First-principles data

Calculations on the (001) surface of IrCoGeSi in P21 (14.3 Å film) with DFT-PBE yield an average nearest-neighbour interatomic distance of 2.368 Å, a film thickness measured between the outermost atomic centers of 13.75 Å and a shortest interatomic distance of 2.247 Å. With DFT-r2SCAN, we obtain for TiCrSb2 in P-3m1 (remark: doubtful) a magnetic moment of 0.46 μ_B/atom. Calculations on CdZnO2 in No. 160 with DFT-PBE yield a lattice constant a of 3.428 Å, a lattice parameter c of 17.23 Å, a calculated density of 5.963 g/cm3, an average nearest-neighbour interatomic distance of 2.049 Å and a shortest interatomic distance of 1.967 Å. Calculations on the half-Heusler NiZnSb (110) surface (thickness t = 4.1 Å) with DFT-PBEsol (remark: doubtful) yield an average DOS within approximately ±0.2 eV of the Fermi level of 0.658 states/eV per atom. With WC, we obtain for TiTa7Al2C6 in No. 156 an average DOS within approximately ±0.4 eV of the Fermi level of 0.254 states/eV per atom. With PET-OMat-S (machine-learned potential), we obtain for V(Al)^{0} (next to 10 Al and 2 Mo) in MoAl5 in No. 2 (36-atom supercell, Mo-rich conditions) an energy of formation of 0.91 eV. Calculations on a two-dimensional (2D) nanosheet of Mo3SeS5 with WC (remark: doubtful: it includes the strain energy of another functional's geometry) yield a mixing energy relative to isostructural MoS2 and MoSe2 sheets of -0.100 meV/atom. Calculations on the B1 tantalum carbide (001) surface (thickness t = 6.7 Å) with MS2 yield an average DOS within approximately ±0.2 eV of the Fermi level of 0.302 states/eV per atom. Calculations on wurtzite zinc telluride with DFT-r2SCAN yield a calculated direct band gap of 1.952 eV. In experiments on ZnTe (P63mc), the band gap is 2.3 eV (nanostructure, micro-photoluminescence of single nanowires at room temperature). With rev-vdW-DF2, we obtain for a sheet of BN in P-6m2 (2 layers) a cleavage energy of 0.38 J/m². Calculations on SnSi2Ge3 in No. 22 with DFT-PBE yield a lattice constant a of 5.779 Å, a b-axis lattice constant of 5.782 Å, a lattice parameter c of 17.48 Å, a calculated density of 4.466 g/cm3, an average nearest-neighbour interatomic distance of 2.481 Å and an avg. distance from Sn to its 4 NNs of 2.626 Å. With DFT-PBE, we obtain for the C49 zirconium disilicide (001) surface (thickness t = 9.1 Å) (remark: doubtful: it includes the strain energy of another functional's geometry) a specific surface energy of 1.54 J/m².